Ni2O4Sn in Fd-3m, no. 227 | SevenNet-l3i5 (machine-learned potential) (remark: not the ground state; without LO-TO splitting) | ω_max(Γ) 624 cm^-1
Bi2O5V in Cmc21, no. 36 | PET-OMat-S (machine-learned potential) (remark: without LO-TO splitting) | ω_max(Γ) 804 cm^-1
MgGa2PbN4 in I-42m | r²SCAN (remark: without LO-TO splitting) | ω_max(Γ) 612 cm^-1
Pb2Pt in Fm-3m, no. 225, on the lattice of PtIn2 | PET-MAD-S 1.6 (machine-learned potential) (remark: without LO-TO splitting) | ω_max(Γ) 151 cm^-1
Ag3I5In2 in C2/m, no. 12 | PET-MAD-S 1.6 (machine-learned potential) (remark: without LO-TO splitting) | ω_max(Γ) 142 cm^-1
C2GeSi9 in Pmm2, no. 25, +0.8% uniaxial strain along [100] | PET-MAD-S 1.6 (machine-learned potential) (remark: without LO-TO splitting) | ω_max(Γ) 654 cm^-1
AgCdGeNaSe4 in I-4, no. 82, +1% uniaxial strain along [100], other dimensions held | r²SCAN (remark: without LO-TO splitting) | ω_max(Γ) 271 cm^-1
CaMg3O2S2 in C2, no. 5 | PBEsol (remark: without LO-TO splitting) | ω_max(Γ) 543 cm^-1
MoPt2 in Immm, no. 71, -2% uniaxial strain along [010] | HSE06 (remark: without LO-TO splitting) | ω_max(Γ) 190 cm^-1
BiCu3S4 in I-42m, no. 121 | PET-MAD-S 1.6 (machine-learned potential) (remark: without LO-TO splitting) | ω_max(Γ) 288 cm^-1
CaGeNiSi2 in I4mm, no. 107 | PET-OMat-S (machine-learned potential) (remark: without LO-TO splitting) | ω_max(Γ) 341 cm^-1
BaF6Pb2 in Immm, no. 71, at 5 GPa | r²SCAN (remark: without LO-TO splitting) | ω_max(Γ) 341 cm^-1
Sc3Ga4Si2 in P-62m | PET-MAD-S 1.6 (machine-learned potential) (remark: without LO-TO splitting) | ω_max(Γ) 289 cm^-1
CuInS2 in Pmn21, no. 31 | PET-OMAD-S (machine-learned potential) (remark: without LO-TO splitting) | ω_max(Γ) 347 cm^-1 [experiment: CuInS2 (I-42d): highest zone-centre phonon = 328 cm⁻¹ (infrared spectroscopy)]
F6HHfTl in P1, no. 1 | SevenNet-0 (machine-learned potential) (remark: without LO-TO splitting) | ω_max(Γ) 1624 cm^-1
Mg4O8SiSn in F-43m, no. 216 | r²SCAN (remark: without LO-TO splitting) | ω_max(Γ) 805 cm^-1
CdZn3S3Te in P3m1, -1.5% uniaxial strain along [1-100] | PET-MAD-S 1.6 (machine-learned potential) (remark: without LO-TO splitting) | ω_max(Γ) 335 cm^-1
CCuNTe in P63mc, no. 186 | PET-OMat-S (machine-learned potential) (remark: without LO-TO splitting) | ω_max(Γ) 2162 cm^-1
famatinite Cu3S4Sb in I-42m, no. 121, +2% uniaxial strain along [100], other dimensions held | PBEsol (remark: without LO-TO splitting) | ω_max(Γ) 296 cm^-1 [experiment: Cu3S4Sb (I-42m): highest zone-centre phonon = 344 cm⁻¹ (film, Raman)]
Bi2CoO6 in P-31m, no. 162, +0.8% uniaxial strain along [0001] | r²SCAN (remark: without LO-TO splitting) | ω_max(Γ) 510 cm^-1
Ag3AuSeTe in R3, no. 146, -1.6% biaxial strain in the (0001) plane | PET-MAD-S 1.6 (machine-learned potential) (remark: without LO-TO splitting) | ω_max(Γ) 189 cm^-1
As3P5Tc2 in P1, no. 1 | PET-OMat-S (machine-learned potential) (remark: without LO-TO splitting) | ω_max(Γ) 434 cm^-1
Co3Ga2Ge in Cmmm, no. 65, +1.2% shear strain between [100] and [001] | MACE-MPA-0 (machine-learned potential) (remark: without LO-TO splitting) | ω_max(Γ) 244 cm^-1
ZrPt2S2Te4 in P3m1, +1.5% biaxial strain in the (0001) plane | rVV10 (remark: without LO-TO splitting) | ω_max(Γ) 268 cm^-1
Zr4CN3 in R-3m | HSE06 (remark: without LO-TO splitting) | ω_max(Γ) 610 cm^-1
In8N5P3 in P3m1, no. 156 | PET-OMat-S (machine-learned potential) (remark: without LO-TO splitting) | ω_max(Γ) 510 cm^-1
C2PSbY4 in P-6m2, no. 187 | PET-OMat-S (machine-learned potential) (remark: without LO-TO splitting) | ω_max(Γ) 463 cm^-1
CdF4In2 in I4/mmm, no. 139, +2.4% biaxial strain in the (001) plane | rVV10 (remark: without LO-TO splitting) | ω_max(Γ) 341 cm^-1
As2O3 in Pnma | r2SCAN+D3(BJ) (remark: without LO-TO splitting) | ω_max(Γ) 726 cm^-1 [experiment: As2O3 (P21/c): highest zone-centre phonon = 814 cm⁻¹ (Raman)]
Cu2In4Ni in R-3m, no. 166 | PET-MAD-S 1.6 (machine-learned potential) (remark: without LO-TO splitting) | ω_max(Γ) 232 cm^-1
LiAgGa2Te4 in I-4 | PBEsol (remark: without LO-TO splitting) | ω_max(Γ) 328 cm^-1
cubic Cs2NaAlF6 in Fm-3m, -2% biaxial strain in the (001) plane | PET-OMat-S (machine-learned potential) (remark: without LO-TO splitting) | ω_max(Γ) 504 cm^-1